First-principles data

crystal  space group  system  experiment  method  remark  result
ordered SrZr$_{0.5}$Ti$_{0.5}$O$_{3}$  Pmm2, no. 25  on the lattice of Ba2ZrTiO6  -  HSE06  -  calculated band gap 4.00 eV
BN  Fmm2, no. 42  -  -  vdW-DF-cx  -  total-energy difference E − E_P$\bar{6}$m2 3.47 meV atom⁻¹
FeBC  P6$_{3}$mc, no. 186  +1% biaxial strain in the (11-20) plane, other dimensions held  -  PBE  -  ⟨d$_{NN}$⟩ 1.751 Å; distance from iron to the closest atom in its first coordination shell 2.032 Å; d$_{max}$ from Fe to its first coordination shell 2.373 Å
LaLuO$_{3}$  P3m1, no. 156  -  -  PBE+D3(BJ)  doubtful: it includes the strain energy of another functional's geometry  formation energy from the elements -3.43 eV per atom
Pb2SnCd2S5  R3m  -  -  PBEsol  doubtful  electron effective mass m* 0.19 m_e
Co$_{3}$Au$_{3}$Sn$_{2}$  R$\bar{3}$m, no. 166  -  -  PBEsol  -  net magnetic moment μ 0.44 μ_B/atom
ordered In$_{0.5}$Ga$_{0.25}$Al$_{0.25}$N  Cm, no. 8  +0.75% uniaxial strain along [100]  -  PBEsol  -  volume 13.2 A^3/atom
ordered MoS$_{0.5}$Se$_{1.5}$  -  2D sheet  -  PBEsol  -  ⟨d$_{NN}$⟩ 2.453 Å; thickness between the outermost atoms 3.381 Å; lattice parameter a 3.236 Å; b 5.601 Å; average distance from the Mo site to its 6 nearest neighbors 2.486 Å
Ge5C  P3m1  -  -  LAK  -  density of states within about 0.2 eV of the Fermi energy 0.080 states/eV per atom
diamond (C)  -  -1% uniaxial strain along [001]  unstrained C (diamond, Fd-3m): highest zone-centre phonon = 1331 cm⁻¹ (Raman)  LCBOP (force field)  without LO-TO splitting  highest optical phonon frequency at Γ 1199 cm-1
CdBe$_{3}$SSe$_{3}$  R3m, no. 160  -  -  PBEsol  -  elastic tensor component C$_{13}$ 47.23 GPa; elastic tensor component C$_{33}$ 134.9 GPa; elastic tensor component C$_{44}$ 32.39 GPa; Poisson's ratio (Hill) 0.292; v$_{L}$ (polycrystal) 5.187 km/s; transverse elastic wave velocity in the polycrystal 2.811 km/s
MoB$_{2}$  P6$_{3}$/mmc, no. 194  -  -  PBE  -  density of states within about 0.2 eV of the Fermi energy 0.209 states/eV per atom
BaF$_{2}$  Pnma, no. 62  on the lattice of PbF2  -  PBE  -  electron effective mass m* 0.68 m_e
InAl$_{2}$AsSb$_{2}$  Cm, no. 8  -  -  PBEsol  -  frequency of the lowest Γ-point optical mode (negative values denote imaginary frequencies) 47.91 cm-1
Ta  Fm-3m  -  Ta (P-421m): volume = 18.44 Å³/atom (295 K, diffraction)  PW91  -  volume 18.9 A^3/atom
InS  C2/m, no. 12  -  -  rev-vdW-DF2  doubtful: it includes the strain energy of another functional's geometry  total-energy difference E − E_P63/mmc -7.03 meV atom⁻¹
Sr$_{2}$SnO$_{4}$  I4/mmm, no. 139  on the lattice of Sr2TiO4  unstrained Sr2SnO4 (Cmce): optical gap = 4.6 eV (roughly, at an unstated temperature, by optical absorption)  PBE  -  calculated band gap 3.85 eV
rock-salt TiN  Fm-3m  -1.5% biaxial strain in the (001) plane  -  AM05  -  frequency of the lowest Γ-point optical mode (negative values denote imaginary frequencies) 517.6 cm-1
ZrSnS$_{2}$Se$_{2}$  P2/m, no. 10  +3% biaxial strain in the (100) plane  -  optB86b-vdW  doubtful: the average over energy may be far from the value at the Fermi level itself, and can even change the other way  density of states within about 0.2 eV of the Fermi energy 0.213 states/eV per atom
LiGaGe  P6$_{3}$mc, no. 186  -2% biaxial strain in the (0001) plane  unstrained LiGaGe (P63mc): volume = 17.07 Å³/atom (diffraction)  CHGNet 0.3.0 (machine-learned potential)  -  volume 18.4 A^3/atom
PdAgCuBi  P3m1  -  -  PET-OMAD-S (machine-learned potential)  -  formation energy from the elements 0.21 eV per atom
CdI2-type HfSe$_{2}$  -  +3% biaxial strain in the (0001) plane  -  PBE+D3(BJ)  -  strain perpendicular to the (0001) plane -1.251 %
WFeCo$_{2}$P$_{2}$  Pmc2$_{1}$, no. 26  -4.5% biaxial strain in the (001) plane  -  MACE-MPA-0 (machine-learned potential)  -  E$_{strain}$ 58.47 meV atom⁻¹; average in-plane stress (tensile positive) -19.28 GPa
Mg$_{2}$GeTiO$_{6}$  Cc, no. 9  on the lattice of Mg2GeSiO6  -  r2SCAN  doubtful  electron effective mass m* 5.45 m_e